{"compound": "SnGe₂N₄", "space_group": "Imma, No. 74", "system": "(001) plane strained biaxially by -2%", "method": "r²SCAN+rVV10", "E(ε) − E(0) [meV atom⁻¹]": 11.17, "average in-plane normal stress (+ tensile, − compressive) [GPa]": -8.490}
{"compound": "silica", "space_group": "Fd3̄m, No. 227", "method": "non-SCC DFTB (tight binding)", "volume [A^3/atom]": 16.2, "measured": "volume = 15.04 Å³/atom (diffraction)"}
{"compound": "Ba₃SnTi₂O₉", "space_group": "P4/mmm, No. 123", "system": "at 16 GPa", "method": "WC", "volume [A^3/atom]": 12.2}
{"compound": "cristobalite-type boron phosphate", "space_group": "I4̄, No. 82", "system": "(001) plane strained biaxially by +0.75%", "method": "GGA-PBEsol", "volume [A^3/atom]": 10.8, "measured": "unstrained BPO4 (I-4): volume = 10.38 Å³/atom (diffraction)"}
{"compound": "sodium chloride", "system": "uniaxial strain ε = -1% along [001]", "method": "GGA-PBEsol", "volume [A^3/atom]": 21.7, "measured": "unstrained NaCl (Fm-3m): volume = 22.42 Å³/atom (295 K, diffraction)"}
{"compound": "Ru2GeSi", "space_group": "P21", "system": "-1.5% uniaxial strain along [010]", "method": "HSE06@PBE", "remark": "doubtful: the step to a band edge, which was taken from another method's bands, may not hold here", "calculated direct band gap [eV]": 0.292, "measured": "unstrained RuSi0.5Ge0.5 (alloy, P213): band gap = 0.2 eV (electrical transport)"}
{"compound": "InAlO3", "space_group": "R3", "system": "+2.25% biaxial strain in the (0001) plane, other dimensions held", "method": "MACE-MPA-0 (machine-learned potential)", "E(ε) − E(0) [meV atom⁻¹]": 15.79, "average in-plane normal stress (+ tensile, − compressive) [GPa]": 9.586}
{"compound": "SnGeSi6", "space_group": "P1", "system": "P1 order with 56% unlike pairs", "method": "GGA-PBE", "ΔHf [eV/atom]": 0.09}